Simulation summary

compound & symmetry & system & theory & V/N [Å^3/atom] & expt. \\
\hline
tiemannite (HgSe) & - & - & r²SCAN & 29.7 & volume = 28.07 Å³/atom (diffraction) \\
As3B5InP3 & #8 & - & r²SCAN & 14.6 & - \\
InPd6Te & #123 & - & HSE06 & 16.2 & - \\
Sr2Au4AgSn3 & P-4m2 & -1% biaxial strain in the (001) plane & HSE06 & 24.5 & - \\